formula  space group  system  functional  remark  result  measured
YAlO<sub>3</sub>  R-3c, rhombohedral  -  PBEsol  -  calculated band gap 5.08 eV  -
BiSbSeTe2  R3m  sheet, 1 layer  optB86b-vdW  doubtful: it includes the strain energy of another functional's geometry  formation energy -0.17 eV per atom  -
MgSnP2  P3m1  C substituting for P (next to 1 Mg and 3 Sn), 1 in 18  HSE06+D3(BJ)  -  net spin moment of the cell 2.988 μB; largest spin moment on one atom 0.114 μB  -
SnBiSbSe<sub>4</sub>  R3m, rhombohedral  neutral Se-on-Bi antisite defect (Se<sub>Bi</sub>), cell size N<sub>atoms</sub> = 28  SCAN  -  calculated gap between filled and empty levels 0.000 eV  -
tetragonal GeO<sub>2</sub>  -  -  PBE+D3(BJ)  -  volume 9.8 Å³ per atom  volume 9.23 Å³/atom (diffraction)
orthorhombic PdGe  -  -  SevenNet-0 (machine-learned potential)  -  volume 16.6 Å³ per atom  volume 15.75 Å³/atom (diffraction)
α-SnO  -  freestanding sheet, 2L  optB86b-vdW  -  ionization potential 4.70 eV  SnO (P4/nmm): ionisation energy 4.65 eV (film, p-type, measured in air, photoelectron spectroscopy in air)
L10 NiCu (110) surface  -  7.0-Å-thick slab  PBEsol  -  work function 4.94 eV  -
Nb<sub>2</sub>CN (11-20) surface  P3m1, trigonal  4.9-Å-thick slab  PW91  -  work function 3.93 eV  -
VTaC<sub>2</sub>  -  (11-20) slab, ~9 Å slab cut parallel to {110} of the cubic parent structure, with W occupying the outermost V sites  PBEsol  -  density of states within about 0.2 eV of the Fermi level 0.449 states/eV per atom  -
MnS<sub>2</sub> (001) surface  Fd-3m, cubic  9.3-Å-thick slab  PET-OMat-S (machine-learned potential)  -  surface energy 0.47 J/m²  -
InN (11-20) surface  -  10.6-Å-thick slab  PET-MAD-S 1.6 (machine-learned potential)  -  surface energy 1.47 J/m²  -
Ge<sub>2</sub>STe  R3m, rhombohedral  neutral Ge-on-Te antisite defect (Ge<sub>Te</sub>), supercell size: 28 atoms, reference: pure elements  rev-vdW-DF2  doubtful  formation energy 1.56 eV  -
SrAg<sub>2</sub>Ge<sub>2</sub>  I4/mmm, tetragonal  neutral Ag-on-Sr antisite defect (Ag<sub>Sr</sub>), supercell size: 25 atoms, reference: pure elements  MACE-MPA-0 (machine-learned potential)  -  formation energy 3.19 eV  -
KCoO<sub>2</sub>  Cmme, orthorhombic  Pb atom occupying a Co lattice site (Pb<sub>Co</sub>), substituted fraction x = 1/8  LDA  -  net spin moment of the cell 3 μB; largest spin moment on one atom 2.227 μB  -
CoPdSi<sub>2</sub>  P2<sub>1</sub>, monoclinic  -  PET-OMat-S (machine-learned potential)  without LO-TO splitting  highest zone-center phonon frequency 352 cm⁻¹  -
Al<sub>5</sub>P<sub>4</sub>As  I-4, tetragonal  -  PBE  -  lattice constant a 8.782 Å; lattice constant c 5.555 Å; density 2.587 g/cm³; mean distance to the nearest neighbour 2.395 Å; shortest distance between two atoms 2.387 Å  -
Zr<sub>2</sub>SnPbH<sub>6</sub>  Amm2, orthorhombic  -  TPSS  -  density of states within about 0.4 eV of the Fermi level 0.204 states/eV per atom  -
MoReS4  Cm  sheet, 2 layers  PBE+D3(BJ)  -  work function 4.43 eV  -
HfZrSiGeO<sub>8</sub>  P2, monoclinic  -  PBE  -  density 5.669 g/cm³; mean distance to the nearest neighbour 1.879 Å; lattice constant a 5.385 Å; lattice constant b 5.389 Å; lattice constant c 5.702 Å; β of the conventional cell 118.1 °  -
Na<sub>3</sub>SbS<sub>4</sub>  I-43m, cubic  -  AM05  doubtful: it includes the strain energy of another functional's geometry  formation energy -0.72 eV per atom  -
Ga<sub>3</sub>PAs<sub>2</sub> (100) surface  I-4m2, tetragonal  4.0-Å-thick slab  PBEsol+D3  -  electron affinity 3.79 eV  -
Ti<sub>2</sub>AgAl<sub>5</sub>  P2, monoclinic  W atom occupying a Ti lattice site (W<sub>Ti</sub>) (site 2 of 2), x_W = 25%  PBEsol  -  lattice constant a 4.873 Å; lattice constant b 5.553 Å; lattice constant c 4.983 Å; mean distance from the doped site to its 12 nearest neighbours 2.804 Å; change in volume per atom -1.003 %  -
CsCl-type HfRu (110) surface  -  11.3-Å-thick slab  PBE  -  work function 4.33 eV  -